Simulation summary

[r²SCAN+rVV10] Sr3P2 [C2/m]: K_0 = 37 GPa
[DFT-r2SCAN] FeAlSi [I4mm]: K_0 = 164 GPa
[DFT-PBEsol] Ni6PtSb [Fm-3m]: K_0 = 219 GPa
[DFT-r2SCAN] InAsSe [P3m1]: K_0 = 21 GPa
[DFT-PBEsol] Sc5ZrN4 [Cm]: K_0 = 149 GPa
[DFT-r2SCAN] Ba4Ga3Si [Pmm2]: K_0 = 25 GPa
[DFT-r2SCAN] kappa-phase Hf9W4Co: K_0 = 154 GPa
[DFT-r2SCAN] Nb3Sb [Pm-3n]: K_0 = 181 GPa
[r²SCAN+rVV10] Cu2GeTe2S [Cc]: K_0 = 63 GPa
[r²SCAN+rVV10] AcGaO3 [Pm-3m]: K_0 = 197 GPa
[r²SCAN+rVV10] CuGaSnS4 [I-4]: K_0 = 48 GPa
[DFT-r2SCAN] D022 HfGa3: K_0 = 114 GPa
[DFT-r2SCAN] Ba2Sb2O5 [Pnma]: K_0 = 41 GPa
[DFT-r2SCAN] CaMn4Al8 [I4/mmm]: K_0 = 82 GPa
[DFT-r2SCAN] LiGe3P3 [Pmc21]: K_0 = 38 GPa
[r²SCAN+D4] Ga2S3 [R-3m]: K_0 = 46 GPa [observed: Ga2S3 (Cc): bulk modulus 49 GPa (powder, high-pressure X-ray diffraction data of Lai et al.)]
[DFT-r2SCAN] LiAg14In [I4/mmm]: K_0 = 94 GPa
[r²SCAN+rVV10] In2Ga4O9 [P-3c1]: K_0 = 215 GPa
[r²SCAN+rVV10] Ge5Se6 [C2/m]: K_0 = 48 GPa
[DFT-r2SCAN] TbAg8Al4 [I4/mmm]: K_0 = 101 GPa
[DFT-r2SCAN] Zr2SiAsPo2 [P-4m2]: K_0 = 36 GPa
[DFT-PBEsol] InZr3N2 [P63/mmc]: K_0 = 171 GPa
[r²SCAN+rVV10] ZrTiAl [P63/mmc]: K_0 = 114 GPa
[DFT-r2SCAN] CeRh6Ge4 [P-6m2]: K_0 = 189 GPa